DFT results

Task: estimate the PBE+D3 result for H1 In1 O2 (100) in No. 31 (film thickness 13.3 Å) (remark: doubtful: it includes the strain energy of another functional's geometry).
Answer: specific surface energy 1.31 J/m²

Task: estimate the GGA-PBEsol result for a nanosheet of Ge1 Sb2 Se4.
Answer: lattice constant a 3.948 angstrom and thickness between the outermost atoms 10.29 angstrom

Q: What does LDA give for PtPdSi in I-4m2 (remark: doubtful: it includes the strain energy of another functional's geometry)?
A: The formation energy is -0.70 eV per atom.

Q: What does HSE06@PBE give for C2 Cs2 Pt1 (11-20) in No. 164 (film thickness 5.8 Å)?
A: The E<sub>vac</sub> − E<sub>VBM</sub> is 1.84 eV.

Q: What does GGA-PBE give for ordered Na<sub>0.75</sub>Li<sub>0.25</sub>F in No. 221?
A: The maximum zone-centre phonon frequency ω<sub>max</sub> of the modelled cell is 322.4 cm^-1.

Q: What does PET-OMat-S (machine-learned potential) give for C4 N1 Nb4 in No. 8?
A: The transverse acoustic velocity v<sub>T</sub> in polycrystalline form is 4.718 km s⁻¹ and the Θ<sub>D</sub> (elastic) is 677.0 K.

Q: What does MACE-MPA-0 (machine-learned potential) give for the (001) surface of C54 TiGe2 in Fddd (8.8 Å film)?
A: The specific surface energy is 1.41 J/m².

Task: estimate the r2SCAN+D4 result for a silicon-for-gallium substitution (Si<sub>Ga</sub>) (site 1 of 6) in ordered In<sub>0.25</sub>Ga<sub>0.75</sub>Te in No. 156 (5.56% Si doping).
Answer: calculated widest gap in the density of states around E<sub>F</sub> 0.396 eV and calculated ε(lowest unoccupied) − ε(highest occupied) 0.000 eV

Q: What does GGA-PBEsol give for a neutral aluminum-on-phosphorus antisite defect (Al<sub>P</sub>) in ordered In<sub>0.5</sub>Al<sub>0.5</sub>P<sub>0.5</sub>Sb<sub>0.5</sub> in No. 156 (supercell of 36 atoms) (remark: doubtful: the moment doesn't fit the electron count, so bands are partly filled on this k-mesh)?
A: The net magnetic moment of the simulation cell (spin only) is 1.499 Bohr magnetons and the max. atomic spin moment m<sub>s</sub> is 0.096 Bohr magnetons.

Q: What does r²SCAN give for the (110) surface of SrCaTe2 in P4/mmm (19.4 Å film)?
A: The specific surface energy is 0.33 J/m².

Q: What does HSE give for Al2 N1 P1 (11-20) in No. 156 (film thickness 7.0 Å)?
A: The calculated direct band gap is 2.395 eV.

Q: What does PET-OMat-S (machine-learned potential) give for neutral hydrogen in an interstitial position (H<sub>i</sub>) in BN (boron nitride) in No. 187 (B-rich case, periodic cell with 36 atoms) (remark: doubtful: it includes the strain energy of another functional's geometry)?
A: The E<sub>f</sub> is 1.83 eV.

Q: What does HSEsol give for Cs2 I6 Pb1 Sn1 in No. 123?
A: The calculated energy band gap is 1.34 eV.
Measurements on CsPb0.5Sn0.5I3 (alloy, Pnma) find a band gap of 1.34 eV (film, optical absorption).

Task: estimate the GGA-PBEsol result for the (111) surface plane of Fe (iron) in No. 225 (film thickness 7.9 Å) (remark: doubtful).
Answer: average nearest-neighbor distance 2.333 angstrom, slab thickness between the outermost nuclei 5.775 angstrom and smallest interatomic separation 2.333 angstrom

Q: What does GGA-PBE give for Nb1 O5 V1 (010) in No. 8 (film thickness 7.4 Å)?
A: The calculated direct band gap is 1.932 eV.

Q: What does GGA-PBEsol give for C2 W1 Zr1 (11-20) in No. 187 (film thickness 4.6 Å)?
A: The density of states N(E) averaged over approximately E<sub>F</sub> ± 0.2 eV is 0.719 states/eV per atom.

Task: estimate the MACE-MPA-0 (machine-learned potential) result for a neutral Ge interstitial in GeSi3 in R3m (under +1% of biaxial strain in the (0001) plane ({111} on the underlying cubic axes), 52-atom cell, Si-rich).
Answer: E<sub>f</sub> 2.99 eV

Task: estimate the PET-OMat-S (machine-learned potential) result for a zinc-for-gallium substitution (Zn<sub>Ga</sub>) in Al1 Ga1 N1 P1 in No. 160 (1 in every 7 substituted).
Answer: energy of substitution 0.41 eV

Q: What does r²SCAN give for ordered Hf<sub>0.5</sub>Zr<sub>0.5</sub>Si (010) in No. 26 (film thickness 15.7 Å) (remark: doubtful: it includes the strain energy of another functional's geometry)?
A: The specific surface energy is 2.40 J/m².

Task: estimate the PET-OMat-S (machine-learned potential) result for Ni1 Pt1 (11-20) in No. 166 (film thickness 4.0 Å).
Answer: specific surface energy 2.13 J/m²

Task: estimate the r²SCAN result for Co1 Fe2 Mn1 (110) in No. 123 (film thickness 3.9 Å).
Answer: WF 4.96 eV

Q: What does PBE0 give for Cu1 Li2 O8 W2 in No. 2?
A: The calculated ε(lowest unoccupied) − ε(highest occupied) is 4.069 eV and the max. atomic spin moment m<sub>s</sub> is 0.755 Bohr magnetons.
Experiment gives it an ordered moment of 0.65 μB (for Cu, 1.5 K, neutron powder diffraction).

Q: What does PET-MAD-S 1.6 (machine-learned potential) give for Mo1 N4 Nb2 Ti1 in No. 164?
A: The modulus of rigidity (Hill average) is 187.8 GPa, the aggregate Young's modulus Y (VRH) is 456.2 GPa, the C11 is 463.8 GPa, the C12 is 135.4 GPa, the C13 is 152.7 GPa and the C33 is 605.9 GPa.

Q: What does GGA-PBEsol give for a nanosheet of ordered Al<sub>1.5</sub>Ga<sub>0.5</sub>PBr (remark: doubtful: the cell and its end members may not have kept one structure)?
A: The mixing enthalpy ΔH<sub>mix</sub> with respect to Al<sub>2</sub>PBr and Ga<sub>2</sub>PBr in the same 2D structure is -22.32 meV atom⁻¹.

Q: What does GGA-PBEsol give for ordered ZnSe<sub>0.5</sub>S<sub>0.5</sub> in No. 115 (biaxially strained by +2% in the (001) plane)?
A: The lattice constant a is 3.966 angstrom and the unit-cell parameter c is 5.368 angstrom.

Task: estimate the GGA-PBEsol result for B2 La3 N3 Ni2 in No. 139.
Answer: calculated energy band gap 0.00 eV
Experiment gives it a band gap of 0 eV (a metal, no gap).

Q: What does LDA give for a (111) film of Ag2O (about 8 Å thick, with S for the outermost O)?
A: The E<sub>vac</sub> − E<sub>VBM</sub> is 5.61 eV.

Task: estimate the r2SCAN+rVV10 result for the (010) surface of Ga2Al2P3As in Cm (9.8 Å film).
Answer: calculated direct band gap 1.542 eV

Q: What does LDA give for the (001) surface plane of cassiterite (tin dioxide) (film thickness 4.8 Å)?
A: The electron affinity χ is 6.03 eV.
Measurements on SnO2 (P42/mnm) find an electron affinity of 4.9 eV.

Task: estimate the LDA (VWN) result for CaCdCl4 in C2/m.
Answer: CBM effective mass 0.45 mₑ

Q: What does PET-OMat-S (machine-learned potential) give for Ge1 Si1 Ta1 (010) in No. 43 (film thickness 4.4 Å)?
A: The specific surface energy is 1.67 J/m².

Q: What does GGA-PBE give for a ruthenium-for-cobalt substitution (Ru<sub>Co</sub>) in Co4 Nb1 Ti1 in No. 216 (1 in every 16 substituted) (remark: doubtful)?
A: The net magnetic moment of the simulation cell (spin only) is 6.069 Bohr magnetons.